Calculated properties

Crystal  Space group  Theory  Result  experiment
Ni₂Ir  Cmcm, orthorhombic  r²SCAN+rVV10  bulk modulus 248 GPa  -
TbSeBr  Pmmn, orthorhombic  r²SCAN+rVV10  formation energy -2.2 eV per atom  -
Ba₃V₂O₈  R3̄m, rhombohedral  DFT-HSE06  computed least direct gap 5.55 eV  band gap 3.8 eV (powder, diffuse reflectance)
(001) Fe₃Ni₆Zn surface  P2₁/m, monoclinic  DFT-r2SCAN  surface energy 2.4 J/m²  -